Simulation summary

* hexagonal Na2Pt (space group P6_3/mmc): optB88-vdW volume 21.0 Å³ per atom
* tetragonal Fe2PtMn9 (space group P4/mmm), -1.5% uniaxial strain along [100]: LDA volume 10.4 Å³ per atom
* ferroelectric lithium tantalate, +0.75% uniaxial strain along [11-20]: PBE volume 10.9 Å³ per atom [experimental value: unstrained LiTaO3 (R3c): volume = 10.57 Å³/atom (293 K, diffraction)]
* trigonal ordered In0.5Ga0.25Al0.25N (space group P3m1): GFN1-xTB (tight binding) volume 14.9 Å³ per atom
* rhombohedral MgZn6O7 (space group R3m), +3% biaxial strain in the (0001) plane: SevenNet-0+D3(BJ) (machine-learned potential) volume 12.5 Å³ per atom
* monoclinic AlTa2IrCo8 (space group Cm): PBE volume 12.3 Å³ per atom
* GeSi13 (space group R3m), -1% uniaxial strain along [1-100]: PBE volume 20.5 Å³ per atom
* triclinic ordered AlTa0.5Nb0.5N2O (space group P1), -0.8% uniaxial strain along [100]: PBE volume 16.5 Å³ per atom
* NaInCl4 (space group R-3m), at 1.5 GPa: PBE+D3(BJ) volume 23.1 Å³ per atom
* osbornite (titanium nitride), at 12 GPa: GFN1-xTB (tight binding) volume 8.8 Å³ per atom [experimental value: TiN (Fm-3m) at ambient pressure: volume = 9.49 Å³/atom (diffraction)]
* monoclinic Ta2Nb4AsP5 (space group Cm), -1% uniaxial strain along [010]: PBEsol volume 15.7 Å³ per atom
* face-centered cubic palladium, +1% uniaxial strain along [111]: RPBE volume 15.8 Å³ per atom [experimental value: unstrained Pd (Fm-3m): volume = 14.75 Å³/atom (diffraction)]